Computed values

optB86b-vdW gives zinc-blende SiGe (at 1.5 GPa) a volume of 21.2 Å³ per atom.
r2SCAN meta-GGA gives InPd (Pm-3m) a volume of 17.4 Å³ per atom.
r2SCAN meta-GGA predicts that cubic BAs (ε_biax = -3% in the (001) plane) has a calculated VBM–CBM gap of 0.96 eV. Experiment gives unstrained BAs (zincblende, F-43m) a band gap of 1.82 eV.
DFT-LDA predicts that RuSe2 (Pnnm) has a volume of 17.6 Å³ per atom. Experiment gives RuSe2 (Pa-3) a volume of 17.41 Å³/atom (diffraction).
DFT (PBEsol) predicts that KN3 (R-3m) has an electron effective mass m* of 1.09 m₀.
PET-OMAD-S (machine-learned potential) gives orthorhombic PtSi (Pnma) a volume of 14.9 Å³ per atom. Experimentally, it has a volume of 14.95 Å³/atom (diffraction).
DFT (PBE) predicts that HfGeO4 (I4_1md) has a volume of 11.3 Å³ per atom. Measurements on HfGeO4 (I41/a) find a volume of 10.34 Å³/atom (diffraction).
DFT-LDA gives Ba-I a D(E) averaged from about 0.4 eV below to about 0.4 eV above EF of 1.343 states/eV per atom.
DFT (PBEsol) predicts that NaAlGa (P4/nmm) has a density of 3.117 g/cm3, an avg. NN distance rNN of 2.803 angstrom, an a-axis length of 4.063 angstrom, a unit-cell edge length c of 7.724 angstrom and an average distance from the Ga site to its 4 nearest neighbors of 2.674 angstrom.
DFT (PBEsol) gives rock-salt SrSe (Fm-3m) (at 8 GPa) a Poisson's ratio (Voigt–Reuss–Hill average) of 0.294, a longitudinal acoustic velocity (polycrystalline average) of 4.898 km/s, a transverse acoustic velocity vT in polycrystalline form of 2.645 km/s and a Debye temperature from elastic constants of 296.7 K.
HSE06 hybrid DFT predicts that LiBaAs (P-6m2) has a calculated Eg (direct) of 1.225 eV.
DFT (PBEsol) predicts that CaHgO2 (R-3m) has a volume of 17.2 Å³ per atom.
DFT (PBEsol) predicts that rock-salt CaS (at 1 GPa) (remark: without LO-TO splitting) has an ω_max(Γ) of 238 cm^-1. Measurements on CaS (Fm-3m) at ambient pressure find a highest zone-centre phonon of 229 cm⁻¹ (single crystal, infrared reflection).
DFT (PBEsol) gives RhAgCu2 (P3m1) a wavenumber of the lowest-lying optical phonon at the Brillouin zone centre (negative if imaginary) of 61.81 cm^-1, a phonon-limited basal-plane resistivity at 300 K of 8.954 μΩ-cm, an electron-phonon mass enhancement parameter λ of 0.327 and an average distance an electron travels between collisions at 300 K of 9.809 nm.
PET-OMAD-S (machine-learned potential) gives CaAl2Si2-type BaMg2As2 (P-3m1) a formation energy from the elements of -0.94 eV per atom.
PET-OMat-S (machine-learned potential) gives ScAlN2 (P3m1) a formation energy from the elements of -1.49 eV per atom.
DFT-LDA gives LiSbTe2 (R-3m) (remark: without LO-TO splitting) an ω_max(Γ) of 223 cm^-1.
DFT (PBEsol) predicts that rock-salt SrS has an orientationally averaged effective hole mass (harmonic average) of 0.500 m₀, a G_Hill of 34.66 GPa, a Hill Young's modulus EH of 85.47 GPa, an elastic constant C11 of 122.9 GPa and an elastic constant C12 of 18.55 GPa.
DFT (PBEsol) predicts that white tin (Sn) (at 1.5 GPa) has a wavenumber of the lowest-lying optical phonon at the Brillouin zone centre (negative if imaginary) of 44.82 cm^-1.
DFT (PBEsol) predicts that D022 VAl3 has a formation energy from the elements of -0.29 eV per atom. In the lab, it shows a formation enthalpy of -0.288 eV per atom (at 298 K, by calorimetry).
DFT-LDA gives Li5Sn2 (R-3m) a D(E) averaged from about 0.2 eV below to about 0.2 eV above EF of 0.162 states/eV per atom.
WC gives GaAlAs2 (P3m1) (at 2 GPa) a calculated VBM–CBM gap of 0.76 eV.
GW (G0W0 from PBE) predicts that AlN (+1.5% uniaxial deformation along [11-20]) has a calculated VBM–CBM gap of 5.65 eV. When unstrained AlN (wurtzite, P63mc) is measured, the band gap is 6.3 eV (298 K).
DFT (PBEsol) gives ScInN2 (R3m) (at 2.5 GPa) an a-axis length of 3.470 angstrom, a unit-cell edge length c of 16.78 angstrom, a density of 5.346 g/cm3, an avg. NN distance rNN of 2.093 angstrom, a shortest N–X distance (X in the first shell) of 2.067 angstrom and a d_max from N to its first coordination shell of 2.156 angstrom.
PET-OMat-S (machine-learned potential) gives Al2AsP (P-4m2) a volume of 22.2 Å³ per atom.
PBE+U predicts that tetragonal PbTiO3 (P4mm) has a calculated Eg (direct) of 2.325 eV.
DFT (PBEsol) gives B2 IrAl (Pm-3m) (at 2.5 GPa) a Poisson's ratio (Voigt–Reuss–Hill average) of 0.323, a longitudinal acoustic velocity (polycrystalline average) of 5.402 km/s, a transverse acoustic velocity vT in polycrystalline form of 2.764 km/s and a Debye temperature from elastic constants of 389.7 K.
PET-OMat-S (machine-learned potential) gives NiCuAl (I4mm) a formation energy from the elements of -0.35 eV per atom.
r2SCAN meta-GGA gives Ta2WN3 (P-6m2) a calculated VBM–CBM gap of 0.00 eV.
PET-OMAD-S (machine-learned potential) predicts that B2 MgPd has a volume of 15.5 Å³ per atom. Experimentally, MgPd (Pm-3m) has a volume of 15.19 Å³/atom (diffraction).
PBEsol+SOC gives NiAs-type SnCu (at 4 GPa) a D(E) averaged from about 0.2 eV below to about 0.2 eV above EF of 0.297 states/eV per atom and a ⟨vF⟩ of 11.29 10⁵ m/s.
PET-OMAD-S (machine-learned potential) predicts that anatase-type ZrO2 (I41/amd) has a volume of 14.2 Å³ per atom. Experiment gives ZrO2 (P21/c) a volume of 11.72 Å³/atom (diffraction).